Calculated properties

chalcopyrite ZnSiP2 (I-42d), Ru substituting for Zn, 10% Ru | HSE06 hybrid DFT (remark: doubtful) | calculated largest spacing between adjacent energy levels near the Fermi level: 1.030 eV; vs measured: undoped ZnSiP2 (I-42d): band gap 2.07 eV (experimental pseudodirect gap quoted from Landolt-Börnstein)